{"formula": "HfZr2SiO8", "sg": "I-4", "xc": "PBE", "directionally averaged hole effective mass (harmonic mean) [mₑ]": 2.049}
{"formula": "VWCN", "sg": "P3m1", "xc": "LDA", "remark": "doubtful: it includes the strain energy of another functional's geometry", "ΔEf [eV per atom]": -0.93}
{"formula": "Hf3SnO8", "sg": "P-4m2", "case": "P = 2 GPa", "xc": "PBE", "remark": "doubtful", "directionally averaged hole effective mass (harmonic mean) [mₑ]": 1.384}
{"formula": "TaW2MoSe8", "sg": "P3m1", "xc": "GFN1-xTB (tight binding)", "mean density of states in a window of roughly ±0.4 eV centred on EF [states/eV per atom]": 0.292}
{"formula": "AlTaS4", "sg": "P-6m2", "xc": "PBE+D3(BJ)", "length of lattice vector a [Å]": 3.365, "c-axis lattice parameter [Å]": 21.79, "ρ [g/cc]": 5.224, "mean NN distance [Å]": 2.434}
{"formula": "ordered Si0.5Sn0.5", "sg": "P63mc", "xc": "PBE", "theoretical direct gap Eg,dir [eV]": 0.347}
{"formula": "PdCo2NiO4", "sg": "P2/m", "xc": "PBE", "remark": "doubtful", "mean density of states in a window of roughly ±0.2 eV centred on EF [states/eV per atom]": 0.290}
{"formula": "NaLaTi2O6", "sg": "Amm2", "xc": "HSE06", "theoretical E_gap [eV]": 3.60}
{"formula": "ReMoO6", "case": "two-dimensional crystal", "xc": "PBE", "remark": "doubtful", "E_vac − EF [eV]": 6.55}
{"formula": "TaWS8", "sg": "P422", "xc": "PET-OMat-S (machine-learned potential)", "remark": "without LO-TO splitting", "highest Γ-point phonon frequency [cm⁻¹]": 353}
{"formula": "BaPbO2", "sg": "R-3m", "xc": "r2SCAN+rVV10", "shear modulus (VRH average) [GPa]": 15.13, "polycrystalline Young's modulus (Hill) [GPa]": 40.77, "c11 [GPa]": 50.59, "c12 [GPa]": 23.90, "c13 [GPa]": 37.26, "c33 [GPa]": 168.7}
{"formula": "Pd4Pt2Si3", "sg": "Amm2", "xc": "LDA+SOC", "theoretical E_gap [eV]": 0.00}
{"formula": "rock salt cadmium sulfide", "xc": "PBE+D3", "theoretical E_gap [eV]": 0.24, "measured": "CdS (phase not stated): band gap 2.42 eV (direct, bulk)"}
{"formula": "aluminum nitride", "sg": "P-6m2", "xc": "optB88-vdW", "bulk modulus B0 [GPa]": 100, "measured": "AlN (P63mc): bulk modulus 200 GPa (polycrystal, ultrasonic)"}
{"formula": "ordered W0.5Mo0.5Se1.5Te0.5", "sg": "P3m1", "case": "(0001) in-plane biaxial strain of -3.6%", "xc": "HSE06@PBE", "theoretical E_gap [eV]": 1.13}
{"formula": "cubic cesium antimonide", "case": "uniaxial strain ∥ [110]: -1%", "xc": "r2SCAN", "remark": "doubtful", "directionally averaged hole effective mass (harmonic mean) [mₑ]": 0.780}
{"formula": "ordered Hf0.5Ti0.5O2", "sg": "R-3m", "case": "constrained to the HfZrO4 lattice", "xc": "r2SCAN", "me* [mₑ]": 1.35}
{"formula": "zinc metastannate", "sg": "C2/m", "case": "uniaxial strain ∥ [010]: +2.4%", "xc": "PBEsol", "atomic volume [Å^3/atom]": 12.3}
{"formula": "TaWNi6", "sg": "P-6m2", "case": "(0001) in-plane biaxial strain of -0.8%", "xc": "PBEsol", "atomic volume [Å^3/atom]": 11.6}
{"formula": "BiMnTe3", "sg": "C2/m", "xc": "LDA", "mean density of states in a window of roughly ±0.2 eV centred on EF [states/eV per atom]": 0.356, "largest local spin magnetic moment μ_spin [Bohr magnetons]": 2.753}
{"formula": "cubic boron nitride", "case": "+3% [111] uniaxial strain, lateral dimensions fixed", "xc": "HSE06", "theoretical direct gap Eg,dir [eV]": 9.642, "measured": "BN (hexagonal (layered), P63/mmc): smallest direct gap 6.42 eV (film, 300 K, photocurrent excitation spectroscopy)"}
{"formula": "Rb2LiBiCl6", "sg": "P4/mmm", "case": "on the lattice of Cs2LiBiCl6", "xc": "PBEsol+D3(BJ)", "directionally averaged hole effective mass (harmonic mean) [mₑ]": 1.964}
{"formula": "Ag3Cu3Bi2", "sg": "Pmm2", "case": "on the lattice of Ag3Cu3Sn2", "xc": "PBE", "mean NN distance [Å]": 2.714, "mean distance between the bismuth site and the 12 closest atoms [Å]": 2.930}
{"formula": "CoCu2", "sg": "P-3m1", "xc": "PBE", "atomic volume [Å^3/atom]": 11.6}
{"formula": "HgPdSi2", "sg": "Cmcm", "xc": "PET-OMat-S (machine-learned potential)", "remark": "without LO-TO splitting", "highest Γ-point phonon frequency [cm⁻¹]": 390}
{"formula": "niobium phosphide", "sg": "I41md", "case": "(110) in-plane biaxial strain of +1.5%", "xc": "PBE", "out-of-plane strain ε⊥ for the (110) orientation [%]": -0.616}
{"formula": "Cr2Nb2C3Si", "sg": "P3m1", "xc": "LDA", "magnetization M [μB per atom]": 0.13}
{"formula": "MgZrRuIn", "sg": "P4mm", "xc": "PET-MAD-S 1.6 (machine-learned potential)", "c44 [GPa]": 59.34, "polycrystalline Poisson's ratio ν (Hill average)": 0.264, "polycrystalline longitudinal elastic wave velocity vl [km s⁻¹]": 4.480, "transverse wave speed cT in a polycrystalline solid [km s⁻¹]": 2.536, "θD from the mean sound velocity [K]": 313.8}
{"formula": "B1 lithium chloride", "case": "uniaxial strain ∥ [001]: +1.6%", "xc": "GW (G0W0 from PBE)", "theoretical direct gap Eg,dir [eV]": 8.989, "measured": "unstrained LiCl (Fm-3m): band gap 9.4 eV"}
{"formula": "gallium phosphide", "sg": "R-3m", "case": "(11-20) in-plane biaxial strain of +2%", "xc": "HSE06@PBE", "theoretical E_gap [eV]": 1.20, "measured": "unstrained GaP (zincblende, F-43m): band gap 2.27 eV (300 K, indirect)"}
{"formula": "Ti2MoPtSi4", "sg": "Pm", "case": "P = 8 GPa", "xc": "PBEsol", "maximum first-shell Si–neighbour separation r_max [Å]": 2.793, "ΔV/V0 [%]": -4.465}
{"formula": "Cd2SnSe2Te", "sg": "I4/mmm", "xc": "LDA", "atomic volume [Å^3/atom]": 24.6}